Computed values

DFT (r2SCAN) predicts that trigonal MgHgSe2 (space group No. 156) (-2.25% strain applied along the [1-100] axis) has a volume per atom of 27.7 Å³ per atom.

SevenNet-0 (machine-learned potential) gives monoclinic InGa4As3Sb2 (space group No. 8) a volume per atom of 27.3 Å³ per atom.

DFT-PBE gives Rb2Na2PBr (space group P4mm) a volume per atom of 34.0 Å³ per atom.

PET-OMat-S (machine-learned potential) predicts that orthorhombic SiGe3O8 (space group No. 71) (external pressure of 6 GPa) has a volume per atom of 9.1 Å³ per atom.

DFT-PBEsol gives hcp lanthanum metal (space group No. 194) ((0001) plane strained biaxially by -0.8%) a volume per atom of 34.4 Å³ per atom. As measured, unstrained La (Fm-3m) has a volume of 37.30 Å³/atom (diffraction).

DFT-PBEsol predicts that tetragonal WCrN (space group No. 129) (+1% strain applied along the [110] axis) has a volume per atom of 10.5 Å³ per atom.

DFT-PBEsol gives orthorhombic Ca2MgHgN2I2 (space group No. 35) a volume per atom of 25.7 Å³ per atom.

DFT-PBEsol predicts that rhombohedral BaHgO2 (space group No. 166) (remark: doubtful) has a volume per atom of 23.3 Å³ per atom. As measured, BaHgO2 (P6322) has a volume of 20.59 Å³/atom (diffraction).

MACE-MPA-0 (machine-learned potential) gives HfGe2Si3N8 (space group C2) (-2% biaxial strain in the (001) plane) a volume per atom of 10.9 Å³ per atom.

BKS (force field) predicts that alpha-quartz silicon(IV) oxide (space group No. 154) ((0001) plane strained biaxially by +1%) has a volume per atom of 12.9 Å³ per atom. When unstrained SiO2 (P3221) is measured, the volume is 12.54 Å³/atom (diffraction).

DFT (r2SCAN) gives Hg6SSe5 (space group R3) a volume per atom of 29.0 Å³ per atom.

MEAM (force field) gives MnCo4Ni3 (space group P-4m2) a volume per atom of 11.1 Å³ per atom.

SevenNet-l3i5+D3(BJ) (machine-learned potential) gives monoclinic GaAl2BAs4 (space group No. 8) (+2.4% strain applied along the [100] axis) a volume per atom of 20.5 Å³ per atom.

DFT-PBE predicts that Cu3N (space group P6322) has a volume per atom of 11.3 Å³ per atom. As measured, Cu3N (Pm-3m) has a volume of 13.87 Å³/atom (diffraction).

GFN1-xTB (tight binding) gives B20 cobalt monosilicide (space group No. 198) ((001) plane strained biaxially by -1%) a volume per atom of 11.4 Å³ per atom.

MACE-MPA-0 (machine-learned potential) gives monoclinic Ge3Si3N8 (space group No. 5) a volume per atom of 10.7 Å³ per atom.

PBE+D3(BJ) predicts that trigonal AlBN2 (space group No. 164) (external pressure of 1.5 GPa) has a volume per atom of 11.6 Å³ per atom.

DFT-PBEsol predicts that LaTaO4 (space group P2/c) (-1% uniaxial strain along [001]) has a volume per atom of 13.5 Å³ per atom. As measured, unstrained LaTaO4 (Cmc21) has a volume of 13.72 Å³/atom (diffraction).

PBE+D3(BJ) gives Se (space group Pbam) a volume per atom of 22.1 Å³ per atom. Experiment gives Se (P21/c) a volume of 30.28 Å³/atom (diffraction).

DFT-PBE predicts that orthorhombic GaBPSb (space group No. 25) has a volume per atom of 19.4 Å³ per atom.

DFT-PBE predicts that Ca3Hg2 (space group P4/mbm) has a volume per atom of 30.9 Å³ per atom.

DFT-PBEsol predicts that rhombohedral zinc germanium dinitride (space group No. 160) has a volume per atom of 11.5 Å³ per atom. In the lab, ZnGeN2 (Pna21) shows a volume of 11.40 Å³/atom (diffraction).

DFT (LDA) predicts that rhombohedral GeSi2N4 (space group No. 160) has a volume per atom of 8.7 Å³ per atom.

DFT-PBEsol predicts that triclinic Ba3B6Ge2O16 (space group No. 2) ((001) plane strained biaxially by -2%) has a volume per atom of 11.5 Å³ per atom. Measurements on unstrained Ba3B6Ge2O16 (P-1) find a volume of 11.74 Å³/atom (293 K, diffraction).

DFT-PBEsol predicts that monoclinic LiAgCSe3 (space group No. 9) (external pressure of 1.5 GPa) has a volume per atom of 19.7 Å³ per atom.

DFT (r2SCAN) gives monoclinic Pd2SiGe (space group No. 4) (remark: doubtful: it relaxed to a cell whose proportions differ from the given one's by over 8%) a volume per atom of 16.0 Å³ per atom.

DFT-PBEsol gives Fe3N (space group P6322) a volume per atom of 9.7 Å³ per atom. Experimentally, Fe3N (P6322) has a volume of 10.58 Å³/atom (diffraction).

MACE-MPA-0 (machine-learned potential) predicts that triclinic Mg4SnGeSi2N8 (space group No. 1) (+2% strain applied along the [001] axis) has a volume per atom of 12.1 Å³ per atom.

DFT (LDA) predicts that trigonal MgZn3O4 (space group No. 156) ((0001) plane strained biaxially by +0.5%) has a volume per atom of 11.6 Å³ per atom.

SevenNet-0 (machine-learned potential) gives Fe4AsP (space group P4mm) (+2.4% biaxial strain in the (001) plane) a volume per atom of 12.4 Å³ per atom.

DFT-PBEsol gives Pb2SeTe (space group R-3m) a volume per atom of 30.8 Å³ per atom.

r²SCAN+D3(BJ)+SOC gives C15 Laves phase TaV2 (-1% strain applied along the [001] axis) a volume per atom of 14.6 Å³ per atom. In experiments on unstrained TaV2 (Fd-3m), the volume is 15.29 Å³/atom (diffraction).